DFT results

Compound	Symmetry	Case	Method	Remark	Result	observed
Sr3Mn2O7	I4/mmm	-	PBE+U	-	mean atomic volume 12.5 A^3/atom	-
BeCd$_{5}$S$_{4}$Te$_{2}$	P3m1	-	r2SCAN meta-GGA	-	mean atomic volume 26.5 A^3/atom	-
CGe$_{6}$Si$_{5}$	P3m1	-	PET-OMat-S (machine-learned potential)	-	mean atomic volume 20.4 A^3/atom	-
Be$_{2}$Ca$_{3}$Cu$_{2}$P$_{4}$	P-3m1	-	DFT (PBEsol)	-	bulk modulus K 83 GPa	-
HfLu$_{3}$N$_{4}$	Cmmm	-	PET-OMAD-S (machine-learned potential)	-	ΔE$_{f}$ -1.77 eV atom⁻¹	-
Cd2Zn2SeTe3	Pmm2	-	r2SCAN meta-GGA	-	m$_{h}$* (harmonic average over directions) 0.223 mₑ; energy per atom referenced to the Fmm2 atomic arrangement 2.716 meV per atom	-
BeHg$_{3}$Se$_{3}$Te	Amm2	-	DFT (PBEsol)	-	theoretical bandgap 0.00 eV	-
CoSiTa	F-43m	-	DFT-LDA	-	mean atomic volume 14.1 A^3/atom	-
dicobalt carbide (Co$_{2}$C)	Pbcn	-	r2SCAN meta-GGA	-	theoretical bandgap 0.00 eV	-
PbPr2Sc2O7	I4/mmm	at 4 GPa	DFT (PBEsol)	-	magnetic moment per atom 0.33 μB/atom	-
AgHgKS$_{2}$	P1	-	HSE03	-	theoretical bandgap 1.34 eV	-
C$_{12}$H$_{12}$N$_{2}$S$_{2}$	P-1	at 3 GPa	rVV10	-	m$_{h}$* (harmonic average over directions) 1.524 mₑ	-
Ag$_{7}$Al	Fm-3m	-	PET-OMAD-S (machine-learned potential)	without LO-TO splitting	highest Γ-point phonon frequency 195 cm-1	-
CoCsS$_{2}$	R3m	-	r²SCAN+rVV10	-	mean atomic volume 20.4 A^3/atom	-
CuCrO2	P63/mmc	spins up-up-down-down	HSE06 hybrid DFT	-	highest spin magnetic moment among all atomic sites 2.894 μB	CuCrO2 (R-3m): ordered moment 2.8 μB (for Cr, give or take 0.2, the largest moment of an elliptical helix, at 5 K, by neutron diffraction, on a single crystal)
Co$_{3}$NiSi$_{6}$W$_{2}$	R3m	-	mBEEF	doubtful: it includes the strain energy of another functional's geometry	ΔE$_{f}$ -0.15 eV atom⁻¹	-
BBr$_{4}$Na	Cmcm	-	PET-MAD-S 1.6 (machine-learned potential)	-	ΔE$_{f}$ -1.09 eV atom⁻¹	-
As$_{2}$CsO$_{7}$V	C2	-	DFT (PBEsol)	-	magnetic moment per atom 0.18 μB/atom	-
AlFe$_{4}$GaLa$_{4}$	C2	-	HSE06 hybrid DFT	doubtful	mean atomic volume 23.7 A^3/atom	-
Br$_{2}$P	P-1	-	vdW-DF-C09	-	electron effective mass m* 0.92 mₑ	-
Fe3Sn2Ge	P6/mmm	spins parallel	DFT (PBEsol)	-	lattice constant a 5.013 Å; lattice parameter c 4.454 Å; volumetric mass density 8.181 g/cc; average nearest-neighbor distance ⟨d$_{NN}$⟩ 2.556 Å	-
O$_{8}$PSc$_{2}$V	I-4m2	-	vdW-DF3-opt2	-	m$_{h}$* (harmonic average over directions) 4.960 mₑ	-
Al$_{3}$GaLa$_{2}$Ni$_{4}$	P-4m2	-	HSE06 hybrid DFT	-	ΔE$_{f}$ -0.56 eV atom⁻¹	-
Gd$_{2}$InNi$_{2}$	P4/mbm	-	HSE06 hybrid DFT	-	magnetic moment per atom 2.87 μB/atom	-